Compound  Space group  System  Method  Remark  Ionization potential (IP) [eV]  expt.
Sc2GaN3  -  thin film exposing the (10-10) face, approx. thickness: 8 Å, orientation: {211} (parent cubic basis)  PBEsol  -  4.25  -
cubic K3Sb (110) surface  -  t_film = 11.6 Å  optB88-vdW  -  1.99  K3Sb (phase not stated): ionisation energy = 2.6 eV (film, effective photoemission threshold of photocathode)
GaAl2Sb3 (010) surface  Imm2  t_film = 6.5 Å  LAK  -  4.93  -
alpha-GeSe  -  two-dimensional crystal, 3 layers thick  LDA  -  4.76  GeSe (orthorhombic (GeS-type, Pnma)): ionisation energy = 5.47 eV (photoemission)
Al3Sb2P (100) surface  Cmc21  t_film = 12.5 Å  PBE  -  5.11  -
ordered Sb2Se1.5Te1.5  Pm  two-dimensional crystal, 2 layers thick  PBE  doubtful  4.99  -
stishovite (SiO2)  -  (100) facet, t_film = 6.4 Å  PBEsol  -  8.73  SiO2 (amorphous): ionisation energy = 9.4 eV
rutile-type MnF2 (001) surface  -  t_film = 9.9 Å  PBEsol  not the ground state  4.29  -
Sc5AlN6  C2/m  (100) surface, 13.2 Å film  HSE06+D3(BJ)  -  3.82  -
BiSbTe3  R3m  two-dimensional crystal, 2 layers thick  r2SCAN+rVV10  doubtful  4.98  -
wurtzite InSb  P63mc  (10-10) surface, 15.9 Å film  r2SCAN  -  4.72  InSb (F-43m): ionisation energy = 4.77 eV (photothreshold)
Si2CGe  R3m  (11-20) surface, 3.4 Å film  PBE  -  4.80  -